Calculated properties

InNaTe2 (I4/mcm, no. 140), at the r2SCAN+rVV10 geometry by G0W0 and the Wannier-Mott model, for the lowest exciton, which may be dark or indirect (remark: estimated for the indirect exciton, with the direct one at 1.84 eV, and with the binding by the Wannier–Mott model) → calculated optical band gap energy 1.64 eV
monazite-type SrSeO4, geometry optimized with r2SCAN by G0W0 and the Bethe-Salpeter equation, for the lowest exciton, which may be dark or indirect → calculated optical band gap energy 5.93 eV
SbSBr (Pnma, no. 62), at the r2SCAN+rVV10 geometry by r2SCAN+rVV10 with independent particles and HSE06's gap, where absorption reaches 1 per μm (remark: by direct transitions alone, 0.24 eV above the indirect gap) → calculated optical band gap energy 2.63 eV [measured: band gap 2.2 eV (single crystal, photoconductivity spectrum)]
sillenite Bi12SiO20, geometry optimized with r2SCAN by r2SCAN with independent particles and HSE06's gap, where absorption reaches 1 per μm (remark: by direct transitions alone, 0.33 eV above the indirect gap) → calculated optical band gap energy 3.94 eV [measured: band gap 3.25 eV (300 K, photocurrent excitation)]
Sn2ZnSr2OS6 (P-421m, no. 113), geometry optimized with r2SCAN by r2SCAN with independent particles and HSE06's gap, where absorption reaches 1 per μm → calculated optical band gap energy 3.19 eV [measured: band gap 3.52 eV (tetragonal)]
KAg2PS4 (I-42m), on the r2SCAN structure by r2SCAN with independent particles and HSE06's gap, where absorption reaches 1 per μm (remark: by direct transitions alone, 1.16 eV above the indirect gap) → calculated optical band gap energy 3.43 eV [measured: optical gap 2.92 eV (at an unstated temperature, from a Tauc plot)]
rock-salt NaCl, geometry optimized with r2SCAN by r2SCAN with independent particles and HSE06's gap, where absorption reaches 1 per μm → calculated optical band gap energy 6.56 eV [measured: band gap 8.5 eV (rock-salt, approximate)]
Na2Be4B4O11 (P1, no. 1), geometry optimized with r2SCAN by r2SCAN with independent particles and HSE06's gap, where absorption reaches 1 per μm → calculated optical band gap energy 7.64 eV
2H-MoSe2 (P63/mmc, no. 194), at the r2SCAN+rVV10 geometry by r2SCAN+rVV10 with independent particles and HSE06's gap, where absorption reaches 1 per μm (remark: by direct transitions alone, 0.43 eV above the indirect gap) → calculated optical band gap energy 1.82 eV [measured: band gap 1.09 eV]
zinc-blende GaSb (F-43m), on the r2SCAN+rVV10 structure by G0W0 and the Wannier-Mott model, for the lowest exciton, which may be dark or indirect (remark: with the binding by the Wannier–Mott model) → calculated optical band gap energy 0.92 eV [measured: band gap 0.73 eV (zincblende, 300 K)]
tetragonal TlSe (I4/mcm, no. 140), at the r2SCAN+rVV10 geometry by G0W0 and the Wannier-Mott model, for the lowest exciton, which may be dark or indirect (remark: estimated for the indirect exciton, with the direct one at 1.31 eV, and with the binding by the Wannier–Mott model) → calculated optical band gap energy 0.69 eV [measured: band gap 0.74 eV (298 K)]
Ag5IO6 (R-3c, no. 167), geometry optimized with r2SCAN by r2SCAN with independent particles and HSE06's gap, where absorption reaches 1 per μm (remark: by direct transitions alone, 0.36 eV above the indirect gap) → calculated optical band gap energy 1.47 eV [measured: band gap 1.4 eV (optical)]
chalcopyrite MnGeAs2, geometry optimized with r2SCAN by r2SCAN with independent particles and HSE06's gap, where absorption reaches 1 per μm (remark: by direct transitions alone, 0.28 eV above the indirect gap) → calculated optical band gap energy 1.93 eV
NaAsS2 (P21/c, no. 14), geometry optimized with r2SCAN by G0W0 and the Bethe-Salpeter equation, for the lowest exciton, which may be dark or indirect → calculated optical band gap energy 2.24 eV [measured: band gap 2.23 eV]
orthorhombic ScLaO3 (Pnma, no. 62), geometry optimized with r2SCAN by r2SCAN with independent particles and HSE06's gap, where absorption reaches 1 per μm → calculated optical band gap energy 6.03 eV [measured: band gap 6.0 eV (onset of optical conductivity)]
beta-Ga2O3 (C2/m), on the r2SCAN structure by r2SCAN with independent particles and HSE06's gap, where absorption reaches 1 per μm → calculated optical band gap energy 4.28 eV [measured: band gap 4.9 eV (direct)]
GaSm4SbS9 (Aea2, no. 41), geometry optimized with r2SCAN by G0W0 and the Bethe-Salpeter equation, for the lowest exciton, which may be dark or indirect (remark: 4f levels left out) → calculated optical band gap energy 3.17 eV [measured: band gap 2.23 eV (orthorhombic)]
wurtzite-derived ZnSiN2, geometry optimized with r2SCAN by G0W0 and the Wannier-Mott model, for the lowest exciton, which may be dark or indirect (remark: estimated for the indirect exciton, with the direct one at 5.40 eV, and with the binding by the Wannier–Mott model) → calculated optical band gap energy 5.08 eV
Bi2O2Se (I4/mmm, no. 139), geometry optimized with r2SCAN by r2SCAN with independent particles and G0W0's gap, where absorption reaches 1 per μm (remark: by direct transitions alone, 0.95 eV above the indirect gap) → calculated optical band gap energy 2.14 eV
Na2CdGe2Se6 (Cc), on the r2SCAN+rVV10 structure by r2SCAN+rVV10 with independent particles and HSE06's gap, where absorption reaches 1 per μm → calculated optical band gap energy 2.59 eV
diamond (C), geometry optimized with r2SCAN by r2SCAN with independent particles and G0W0's gap, where absorption reaches 1 per μm (remark: by direct transitions alone, 1.84 eV above the indirect gap) → calculated optical band gap energy 7.60 eV [measured: band gap 5.47 eV (diamond, undoped)]
CsSbSe2 (P21/c, no. 14), at the r2SCAN+rVV10 geometry by G0W0 and the Bethe-Salpeter equation, for the lowest exciton, which may be dark or indirect (remark: estimated for the indirect exciton, with the direct one at 2.25 eV) → calculated optical band gap energy 2.01 eV
francisite (BiCu3O8Se2Cl), at the r2SCAN+rVV10 geometry by r2SCAN+rVV10 with independent particles and r2SCAN+rVV10's gap, where absorption reaches 1 per μm (remark: by direct transitions alone, 0.36 eV above the indirect gap) → calculated optical band gap energy 1.41 eV
zinc-blende InAs, at the r2SCAN+rVV10 geometry by G0W0 and the Wannier-Mott model, for the lowest exciton, which may be dark or indirect (remark: with the binding by the Wannier–Mott model) → calculated optical band gap energy 0.34 eV [measured: band gap 0.35 eV (bulk)]